At the MACE-MPA-0 (machine-learned potential) level, SrGeSn$_2$O$_6$ in Imm2, #44 shows a lowest zone-center optical phonon frequency (negative if imaginary) of 71.15 cm-1.
According to r²SCAN, SnPb$_2$Mg$_2$S$_5$ in R3m, #160 (pressurized to 4 GPa) (remark: without LO-TO splitting) has a highest phonon wavenumber at q = 0 (without LO–TO splitting) of 343 cm-1.
At the LDA level, Mo$_2$NbSi$_6$ in C222, #21 (biaxial ε$_∥$ = +2%, (001) plane) shows a calculated E$_g$ of 0.0 eV.
According to r²SCAN, HgZn$_2$PbS$_4$ in I$\bar{4}$2m, #121 has a direction-averaged optical dielectric constant of 6.758 and a mean long-wavelength refractive index of 2.600.
According to HSE, ordered Cd$_{0.5}$Hg$_{0.5}$S$_{0.5}$Te$_{0.5}$ in Cm, #8 (+2.4% [010]/[001] shear strain) has a calculated minimum vertical band gap of 0.636 eV, an elastic strain energy of 0.978 meV atom⁻¹ and a tangential stress of 0.432 GPa.
At the r²SCAN level, AlCo$_2$Ge$_2$ in P$\bar{3}$m1, #164 (lattice fixed to that of Co$_2$AlSi$_2$) shows an average distance from each atom to its closest neighbor of 2.295 Å and an avg. NN distance at the Ge site (11 neighbors) of 2.548 Å.
At the r²SCAN level, Cd$_3$Mg$_3$Se$_2$Te$_4$ in P3m1, #156 (biaxial ε$_∥$ = -1%, (0001) plane) (remark: without LO-TO splitting) shows a highest phonon wavenumber at q = 0 (without LO–TO splitting) of 306 cm-1.
According to r²SCAN, ordered Cs$_{0.25}$Rb$_{0.25}$K$_{0.5}$I in P2/m, #10 (pressurized to 4 GPa) has a direction-averaged optical dielectric constant of 3.048 and a mean long-wavelength refractive index of 1.746.
According to PET-MAD-S 1.6 (machine-learned potential), Al$_4$AgZnAu$_4$Sr$_2$ in C2/m, #12 has an atomic volume of 21 Å³ per atom.
At the HSE level, Ti$_2$ZrLuP$_2$ in I4mm, #107 (biaxial ε$_∥$ = -0.75%, (001) plane) shows an atomic volume of 17 Å³ per atom.
According to PET-OMAD-S (machine-learned potential), AlCu$_2$Ir in P2/m, #10 (remark: without LO-TO splitting) has a highest phonon wavenumber at q = 0 (without LO–TO splitting) of 368 cm-1.
At the MACE-MPA-0 (machine-learned potential) level, Sn$_2$GePb$_7$ in R3m, #160 shows a Voigt–Reuss–Hill shear modulus of 6.66 GPa, a polycrystalline Young's modulus (Hill) of 18.56 GPa, a c$_{11}$ of 39.34 GPa, a c$_{12}$ of 24.50 GPa, a c$_{13}$ of 23.35 GPa and a c$_{33}$ of 37.72 GPa.
According to HSEsol, Y2Ag4Ga3Si in Amm2 has a calculated E$_g$ of 0.0 eV.
At the HSE12 level, PtBe$_5$ in F$\bar{4}$3m, #216 ((001) biaxial strain, ε$_∥$ = -3.6%, ε$_⊥$ = 0) shows a calculated minimum vertical band gap of 1.187 eV.
At the HSE level, ZnAg$_2$SiSSe$_3$ in Cm, #8 (biaxial ε$_∥$ = -0.8%, (100) plane) shows a lowest zone-center optical phonon frequency (negative if imaginary) of 44.89 cm-1.
According to HSE, NiAs-type SnPt in P6$_3$/mmc, #194 (biaxial ε$_∥$ = -0.8%, (11$\bar{2}$0) plane) has an atomic volume of 20 Å³ per atom. Measurements on unstrained SnPt (P63/mmc) find a volume of 19.81 Å³/atom (diffraction).